DFT results

[DFT (LDA)] triclinic ordered In0.25Ga0.25Al0.5N in P1, #1 (remark: doubtful: it includes the strain energy of another functional's geometry): energy of formation = -1.09 eV/atom
[DFT (PBEsol)] monoclinic ordered CuInS1.5Se0.5 in C2, #5: mean distance to the nearest neighbour = 2.350 Å, lattice constant a = 12.49 Å, lattice constant b = 5.555 Å, lattice constant c = 5.553 Å, β of the conventional cell = 116.3 °, mean distance from the In site to its 4 nearest neighbours = 2.518 Å
[SevenNet-l3i5 (machine-learned potential)] Mn5Si3-type pentaniobium trisilicide: volume = 16.5 Å³/atom; vs lab value: Nb5Si3 (I4/mcm): volume = 15.91 Å³/atom (diffraction)
[GW (G0W0@LDA)] alpha-CsCl in Pm-3m, at 0.5 GPa: calculated smallest direct gap = 7.924 eV; vs lab value: CsCl (Pm-3m) at ambient pressure: band gap = 8.1 eV
[MACE-MPA-0 (machine-learned potential)] cubic Pd3V in Pm-3m, #221: bulk modulus = 177 GPa; vs lab value: Pd3V (I4/mmm): bulk modulus = 180.3 GPa (ultrasonic sound velocities at 10 MHz)
[DFT (r2SCAN)] cubic tricesium antimonide, -3% uniaxial deformation along [110], cell otherwise fixed: calculated smallest direct gap = 1.479 eV; vs lab value: unstrained Cs3Sb (alloy, Fd-3m): band gap = 1.6 eV (300 K)
[DFT (r2SCAN)] monoclinic RuPt2CoSi4 in Pm, #6, at p = 1.5 GPa: longest distance from Si to its first shell of neighbours = 2.863 Å, change in volume = -0.733 %
[DFT (PBEsol)] collapsed tetragonal calcium iron arsenide: volume = 15.8 Å³/atom